DFT results

Crystal & Space group & System & Method & Result & expt. \\
\hline
Sn2Mo2S7Se & Pm & - & PBE+D3(BJ) & cell length a 6.579 angstrom; cell length b 3.401 angstrom; length of lattice vector c 10.83 angstrom; ρ 5.022 g/cm^3; mean nearest-neighbour (NN) spacing 2.403 angstrom; β angle of the conventional unit cell 90.93 deg & - \\
Cu3Au-type PtCu₃ & - & - & GGA-PBE & cell length a 3.730 angstrom; ρ 12.34 g/cm^3; mean nearest-neighbour (NN) spacing 2.638 angstrom & a = 3.682 Å (ordered Cu3Au type) \\
Cd2MgS3 & P3m1 & +1.2% biaxial strain in the (0001) plane & GGA-PBEsol & cell length a 4.136 angstrom; length of lattice vector c 9.869 angstrom; ρ 3.923 g/cm^3; mean nearest-neighbour (NN) spacing 2.494 angstrom; shortest Cd nearest-neighbour distance 2.528 angstrom; d_max from Cd to its first coordination shell 2.534 angstrom & - \\
AgCuAl & No. 44 & [001] axis strained uniaxially by +2% & GGA-PBE & cell length a 3.135 angstrom; cell length b 3.135 angstrom; length of lattice vector c 9.061 angstrom; ρ 7.398 g/cm^3; mean nearest-neighbour (NN) spacing 2.620 angstrom; shortest Cu nearest-neighbour distance 2.556 angstrom & - \\
PrFe6In6 & Immm & - & GGA-PBE & cell length a 5.341 angstrom; cell length b 9.259 angstrom; length of lattice vector c 9.381 angstrom & - \\
ZrTi₃O₈ & No. 21 & [010] axis strained uniaxially by +1.5% & GGA-PBE & cell length a 5.424 angstrom; cell length b 10.18 angstrom; length of lattice vector c 5.431 angstrom; ρ 4.019 g/cm^3; mean nearest-neighbour (NN) spacing 1.952 angstrom; shortest Ti nearest-neighbour distance 1.923 angstrom & - \\
Nb₄AsP₃ & No. 5 & (001) plane strained biaxially by -3% & LDA & cell length a 4.576 angstrom; cell length b 10.97 angstrom; length of lattice vector c 4.779 angstrom; ρ 7.466 g/cm^3; mean nearest-neighbour (NN) spacing 2.447 angstrom; shortest Nb nearest-neighbour distance 2.435 angstrom & - \\
In₂GaAl₃N₆ & No. 157 & [0001] axis strained uniaxially by +1.2% & GGA-PBE & cell length a 5.675 angstrom; length of lattice vector c 5.423 angstrom; ρ 5.097 g/cm^3; mean nearest-neighbour (NN) spacing 1.959 angstrom; shortest N nearest-neighbour distance 1.898 angstrom; d_max from N to its first coordination shell 2.203 angstrom & - \\
SnSi₄Ge₅ & No. 8 & - & GGA-PBE & cell length a 13.38 angstrom; cell length b 4.037 angstrom; length of lattice vector c 9.894 angstrom; ρ 4.238 g/cm^3; mean nearest-neighbour (NN) spacing 2.441 angstrom; β angle of the conventional unit cell 119.4 deg & - \\
W₄MoN₅ & No. 187 & (0001) plane strained biaxially by -2% & GGA-PBEsol & cell length a 2.789 angstrom; length of lattice vector c 14.55 angstrom; ρ 15.27 g/cm^3; mean nearest-neighbour (NN) spacing 2.159 angstrom; shortest N nearest-neighbour distance 2.136 angstrom; d_max from N to its first coordination shell 2.196 angstrom & - \\
MnWO4 & P2/c & +4.5% biaxial strain in the (100) plane & GGA-PBEsol & cell length a 4.543 angstrom; cell length b 5.979 angstrom; length of lattice vector c 5.200 angstrom; ρ 7.121 g/cm^3; mean nearest-neighbour (NN) spacing 1.901 angstrom; shortest W nearest-neighbour distance 1.808 angstrom & MnWO4 (P2/c): a = 4.83, b = 5.76, c = 4.998 Å (300 K, neutron powder diffraction, on the paper's own axes); unstrained MnWO4 (P2/c): density 7.2 g/cm³ \\
α-WSi₂ & - & - & GGA-PBEsol & cell length a 3.204 angstrom; length of lattice vector c 7.820 angstrom; ρ 9.930 g/cm^3; mean nearest-neighbour (NN) spacing 2.596 angstrom & a = 3.211, c = 7.829 Å (C11, tetragonal), density 9.9 g/cm³ (300 K) \\